[PBEsol+D3(BJ)] CuInTe₂ [P4̄m2], free-standing 2D crystal, number of layers: 5: electron affinity = 4.08 eV
[HSE06@PBE] 2H-WTe₂, free-standing 2D crystal, layer number N = 1: electron affinity = 3.14 eV
[rVV10] orthorhombic GeS, free-standing 2D crystal, number of layers: 2: electron affinity = 3.55 eV [measured: GeS (Pnma): electron affinity 4.11 eV (photoemission ionisation energy minus band gap)]
[r²SCAN] SC16 GaAs (110) [Pa3̄], thickness t = 12.2 Å: electron affinity = 4.33 eV [measured: GaAs (F-43m): electron affinity 4.07 eV (single crystal, (110) face, photoelectric threshold minus gap)]
[PBE] ordered Si₀.₅Ge₀.₅ (001) [Pnma], 6.8 Å thick hydrogen-passivated film: electron affinity = 3.61 eV
[WC] HfO₂ (100) [P4₂/nmc], thickness t = 3.6 Å: electron affinity = 2.29 eV [measured: HfO2 (phase not stated): electron affinity 2.7 eV]
[LDA] CdI2-type MgI₂ [P3̄m1], free-standing 2D crystal, number of layers: 2: electron affinity = 2.99 eV
[revPBE] w-BN (101̄0) [P6₃mc], thickness t = 6.6 Å: electron affinity = 1.15 eV [measured: BN (cubic, F-43m): electron affinity -0.3 eV]
[HSE06@PBE] GeSiO4 [C2221], (110) surface, 15.0 Å film: electron affinity = 3.79 eV
[PBE+D3(BJ)] MoSTe [P3̄m1], free-standing 2D crystal, number of layers: 2: electron affinity = 5.00 eV
[LDA] As₂S₃ [P1̄], free-standing 2D crystal, number of layers: 2: electron affinity = 3.94 eV
[HSE06@PBE] GaSBr [Pmmn], sheet, 2 layers: electron affinity = 4.74 eV